DFT results

According to DFT (PBEsol), Ag$_3$CuTi$_2$ (space group P$\bar{6}$m2, No. 187) (under biaxial strain of -1.5% in the (11$\bar{2}$0) plane) has a N(E) within ~0.2 eV of E$_F$ of 0.731 states/eV per atom, an elastic strain energy of 5.673 meV per atom and a mean in-plane stress (negative in compression) of -4.030 GPa.

According to DFT (PBEsol), GaAgCl$_3$Br (space group P1, No. 1) (uniaxial strain ε = +2% along [100]) has a min. optical phonon freq. at Γ (imag. as negative) of 25.86 cm-1.

At the DFT (r2SCAN) level, GaNiMo$_2$ (space group F$\bar{4}$3m, No. 216) (at the lattice parameters of Fe$_2$NiGa) shows a spin polarization near E$_F$ of 42.85 % and a largest on-site spin moment of 0.561 μ_B.

According to r2SCAN-L, AlAu (space group Pnma, No. 62) has a N(E) within ~0.2 eV of E$_F$ of 0.239 states/eV per atom.

According to DD-RSH-CAM, CdMg$_3$O$_4$ (space group Pmmm, No. 47) (uniaxial strain ε = +0.75% along [100]) has a calculated VBM–CBM gap of 5.00 eV.

At the DFT (PBEsol) level, Na$_3$TeF (space group Pm$\bar{3}$m, No. 221) (uniaxial strain ε = +1.2% along [111]) (remark: without LO-TO splitting) shows a highest Γ-point phonon frequency of 234 cm-1.

At the DFT (r2SCAN) level, PbPt$_2$Ti$_2$Si (space group R3m, No. 160) shows a V/N of 18.8 Å³/atom.

At the PET-OMat-S (machine-learned potential) level, V$_2$Ta$_4$N$_3$ (space group C2/m, No. 12) shows an arithmetic mean of the Voigt and Reuss shear moduli of 107.0 GPa, a VRH Young's modulus of 282.2 GPa, a max. Γ phonon freq. (computed cell) of 634.9 cm-1, a mixing energy relative to Ta$_2$N and V$_2$N in the P$\bar{3}$1m structure of 45.26 meV per atom, a ν$_{VRH}$ of 0.318 and a longitudinal sound velocity v$_l$ (polycrystalline) of 5.617 km s⁻¹.

According to DFT (r2SCAN), LuHBr (space group R$\bar{3}$m, No. 166) has a N(E) within ~0.2 eV of E$_F$ of 0.120 states/eV per atom.

According to DFT-LDA, Ga$_5$PAs$_4$ (space group I$\bar{4}$, No. 82) has a V/N of 21.6 Å³/atom.

At the DFT (PBEsol) level, CaHN (space group Ama2, No. 40) shows a max. Γ phonon freq. (computed cell) of 3145 cm-1.

At the optB88-vdW level, A15 SnTa$_3$ shows a N(E) within ~0.2 eV of E$_F$ of 1.259 states/eV per atom.

At the hybrid DFT (HSE06) level, Zr$_3$GeO$_8$ (space group I$\bar{4}$2m, No. 121) ((110) biaxial strain, ε$_∥$ = +2%, ε$_⊥$ = 0) shows a calculated VBM–CBM gap of 5.56 eV.

According to DFT (PBEsol), ZnAg$_2$Sc$_3$ (space group P4/mmm, No. 123) has a V/N of 18.9 Å³/atom.

According to DFT (PBEsol), Sn4STe3 (space group R-3m) has a K$_0$ of 50 GPa.

At the v2-sregTM level, indium gallium zinc oxide (space group R3m, No. 160) shows a calculated VBM–CBM gap of 1.34 eV. In the lab, InGaZnO4 (phase not stated) shows a band gap of 3.4 eV.

According to hybrid DFT (HSE06), Al$_2$Pt$_2$LaIn (space group P$\bar{3}$m1, No. 164) has a N(E) within ~0.2 eV of E$_F$ of 0.441 states/eV per atom, an arithmetic mean of the Voigt and Reuss shear moduli of 40.83 GPa, a VRH Young's modulus of 108.8 GPa, an elastic stiffness coefficient c$_{11}$ of 200.6 GPa, an elastic stiffness coefficient c$_{12}$ of 103.1 GPa and an elastic stiffness coefficient c$_{13}$ of 70.57 GPa.

At the PET-OMat-S (machine-learned potential) level, CuIr$_2$Ba (space group R3m, No. 160) (under biaxial strain of -1.2% in the (0001) plane) shows a V/N of 22.8 Å³/atom.

According to revTPSS, AlTaZrC (space group P$\bar{3}$m1, No. 164) has a V/N of 15.6 Å³/atom.

At the DFT (r2SCAN) level, TaNbWSi6 (space group Fmm2) shows a N(E) within ~0.2 eV of E$_F$ of 0.244 states/eV per atom.

At the DFT (PBEsol) level, PtRu$_2$ (space group P6$_3$/mmc, No. 194) shows a V/N of 13.9 Å³/atom.

At the DFT (PBEsol) level, HgCsF (space group P4/nmm, No. 129) shows a V/N of 28.1 Å³/atom.

At the DFT (PBEsol) level, Cu$_2$NaAgSe$_2$ (space group P$\bar{3}$m1, No. 164) shows a V/N of 18.3 Å³/atom.

According to hybrid DFT (HSE06), rutile vanadium(IV) oxide (uniaxial strain ε = +2% along [110]) has a V/N of 9.9 Å³/atom. Experiment gives unstrained VO2 (P42/mnm) a volume of 9.77 Å³/atom (diffraction).